DFT results

Calculations on InBiS2 [#156] (pressurized to 6 GPa) with PBEsol yield a lattice constant a of 3.576 Å, a lattice constant c of 8.505 Å, a density of 6.839 g/cm³, a mean distance to the nearest neighbour of 2.526 Å and a mean distance from the In site to its 4 nearest neighbours of 2.467 Å.
With PBE, we obtain for In3PSb2 [#139] a lattice constant a of 4.214 Å, a lattice constant c of 17.97 Å, a density of 6.442 g/cm³ and a mean distance to the nearest neighbour of 2.846 Å.
Calculations on ZrNbO4 [#123] with PBE yield a lattice constant a of 3.588 Å, a lattice constant c of 5.028 Å, a density of 6.366 g/cm³, a mean distance to the nearest neighbour of 2.181 Å, a shortest distance from O to its first shell of neighbours of 2.175 Å and a longest distance from O to its first shell of neighbours of 2.567 Å.
Measurements on SrTiO3 (tausonite, cubic perovskite, Pm-3m) find a density of 5.12 g/cm³. With PBEsol, we obtain for SrTiO3 [#38] a lattice constant a of 3.889 Å, a lattice constant b of 5.510 Å, a lattice constant c of 5.515 Å, a density of 5.156 g/cm³, a mean distance to the nearest neighbour of 2.066 Å and a shortest distance from Ti to another atom of 1.899 Å.
Calculations on Co5Ga3GeSi [Cmcm] with PBE yield a lattice constant a of 3.830 Å, a lattice constant b of 12.07 Å and a lattice constant c of 11.02 Å.
With PBE+U, we obtain for NaV6Au2O12 [#147] a lattice constant a of 9.433 Å and a lattice constant c of 3.089 Å.
Calculations on BeDyFe12 [#226] with PBE yield a lattice constant a of 11.30 Å.
Experimentally, LiNbO3 (R-3) has a = 5.212, c = 14.356 Å (diffraction). Experimentally, LiNbO3 (R3c) has a density of 4700 kg/m³, or 4.7 g/cm³ (single crystal, trigonal 3m). Calculations on ilmenite-type LiNbO3 [#148] with PBE yield a lattice constant a of 5.242 Å, a lattice constant c of 14.43 Å, a density of 4.291 g/cm³ and a mean distance to the nearest neighbour of 1.947 Å.
Experiment gives SiC (hexagonal or cubic) a density of 3.217 g/cm³. Calculations on SiC [P3m1] with rev-vdW-DF2 yield a lattice constant a of 2.743 Å, a lattice constant c of 10.15 Å, a density of 3.022 g/cm³, a mean distance to the nearest neighbour of 1.809 Å and a shortest distance from Si to another atom of 1.805 Å.
Calculations on Ti2VC3 [#71] (+0.5% equibiaxial strain in (100)) with PBEsol yield a lattice constant a of 2.982 Å, a lattice constant b of 4.253 Å, a lattice constant c of 9.032 Å, a density of 5.298 g/cm³, a mean distance to the nearest neighbour of 2.108 Å and a shortest distance from Ti to its first shell of neighbours of 2.123 Å.
When Au2Bi (Fd-3m) is measured, a = 7.958 Å (maldonite) and the density is 15.46 g/cm³ (maldonite, directly measured). Calculations on Au2Bi [Fd-3m] with PBE yield a lattice constant a of 8.082 Å, a density of 15.17 g/cm³, a mean distance to the nearest neighbour of 3.022 Å, a shortest distance from Bi to its first shell of neighbours of 3.351 Å and a longest distance from Bi to its first shell of neighbours of 3.500 Å.
Calculations on W2MoO9 [#65] (+2% equibiaxial strain in (001)) with PBEsol yield a lattice constant a of 7.555 Å, a lattice constant b of 13.05 Å, a lattice constant c of 3.794 Å, a density of 5.393 g/cm³, a mean distance to the nearest neighbour of 1.914 Å and a shortest distance from O to its first shell of neighbours of 1.897 Å.
Calculations on ZrNiSi2 [#31] with PBE yield a lattice constant a of 3.876 Å, a lattice constant b of 5.719 Å, a lattice constant c of 5.228 Å, a density of 5.905 g/cm³ and a mean distance to the nearest neighbour of 2.465 Å.
Calculations on IrPt [#12] (pressurized to 2 GPa) with PBE yield a lattice constant a of 9.142 Å, a lattice constant b of 2.776 Å, a lattice constant c of 4.788 Å, a density of 21.50 g/cm³, a mean distance to the nearest neighbour of 2.703 Å and a shortest distance from Pt to its first shell of neighbours of 2.722 Å.
Calculations on RuCoNi2 [#9] (+2.4% [100] uniaxial strain) with PBE yield a lattice constant a of 5.241 Å, a lattice constant b of 8.821 Å, a lattice constant c of 4.828 Å, a density of 9.722 g/cm³, a mean distance to the nearest neighbour of 2.502 Å and a shortest distance from Co to its first shell of neighbours of 2.489 Å.
Calculations on GdZn2Al [#166] with PBE+U yield a lattice constant a of 6.190 Å and a lattice constant c of 21.23 Å.
Calculations on Ga3Ge [#194] with PBE yield a lattice constant a of 5.978 Å, a lattice constant c of 4.929 Å, a density of 6.136 g/cm³ and a mean distance to the nearest neighbour of 2.977 Å.
With r2SCAN+D3(BJ), we obtain for W2Se3S [Cm] (+1.6% biaxial strain in the (001) plane) a lattice constant a of 11.50 Å, a lattice constant b of 6.637 Å, a lattice constant c of 7.470 Å, a density of 8.612 g/cm³, a mean distance to the nearest neighbour of 2.476 Å and a shortest distance from W to its first shell of neighbours of 2.414 Å.
In experiments on Cu2S (Fm-3m), a = 5.725 Å (high digenite, cubic) and the density is 5.6 g/cm³ (β, cubic CaF2 type). Calculations on antifluorite Cu2S with PBE yield a lattice constant a of 5.581 Å, a density of 6.082 g/cm³ and a mean distance to the nearest neighbour of 2.417 Å.
With PBEsol, we obtain for HfTi3Si2Ge2 [#6] (-2% [100] uniaxial strain) a lattice constant a of 4.999 Å, a lattice constant b of 3.723 Å, a lattice constant c of 6.685 Å, a density of 6.988 g/cm³, a mean distance to the nearest neighbour of 2.525 Å and a shortest distance from Ti to its first shell of neighbours of 2.530 Å.
Calculations on Sc2InAlN4 [P2/m] with PBEsol yield a lattice constant a of 5.346 Å, a lattice constant b of 3.154 Å, a lattice constant c of 5.465 Å, a density of 5.505 g/cm³, a mean distance to the nearest neighbour of 2.176 Å and a β of the conventional cell of 109.6 °.
With PBE, we obtain for Nb8C3N5 [#47] (+1.5% equibiaxial strain in (001)) a lattice constant a of 3.182 Å, a lattice constant b of 4.492 Å, a lattice constant c of 12.51 Å, a density of 7.890 g/cm³, a mean distance to the nearest neighbour of 2.210 Å and a shortest distance from Nb to its first shell of neighbours of 2.162 Å.
With PBEsol, we obtain for Pb3MgSnS5 [I4mm] (at 2 GPa) a lattice constant a of 4.051 Å, a lattice constant c of 28.38 Å, a density of 6.596 g/cm³, a mean distance to the nearest neighbour of 2.688 Å and a mean distance from the Mg site to its 6 nearest neighbours of 2.744 Å.
With PBEsol, we obtain for YAlN2 [R-3m] (at 12 GPa) a lattice constant a of 3.135 Å, a lattice constant c of 15.06 Å, a density of 5.590 g/cm³, a mean distance to the nearest neighbour of 2.159 Å and a mean distance from the Y site to its 6 nearest neighbours of 2.304 Å.